- CdCs₂Ge₃Se₈ in P2₁2₁2₁, no. 19: PBEsol lattice constant a 7.698 Å, lattice constant b 12.689 Å, lattice constant c 17.710 Å; vs experiment: a = 7.705, b = 12.682, c = 17.821 Å (293 K, diffraction, on the paper's own axes)
- barium manganese trioxide (BaMnO₃) in P6₃mc, no. 186: PBE electronic permittivity 5.68
- Mn₂Al₃Si₃O₁₄H₃ in P2₁/m, no. 11: HSE06 calculated band gap 5.19 eV
- cubic strontium difluoride in Fm-3m, no. 225, at the r2SCAN+D4 geometry: r2SCAN (remark: of the electrons alone, at long wavelengths) refractive index 1.47, birefringence 0.000; vs experiment: refractive index 1.438 (at 538 nm)
- beryllium dibromide (BeBr₂) in Ibam, no. 72: vdW-DF2 calculated band gap 4.79 eV
- CsCl-type AuSc: r2SCAN volume 19.4 Å³/atom; vs experiment: volume 19.14 Å³/atom (diffraction)
- chalcopyrite copper iron disulfide: PBEsol (remark: without LO-TO splitting) top optical phonon 389 cm-1
- lanthanum calcium oxoborate (Ca₄LaO(BO₃)₃) in Cm, no. 8: vdW-DF3-opt2 isotropic shear modulus 39.7 GPa, isotropic Young's modulus 105 GPa, isotropic Poisson's ratio 0.325, elastic constant C11 155 GPa, elastic constant C12 66.8 GPa, elastic constant C13 83.7 GPa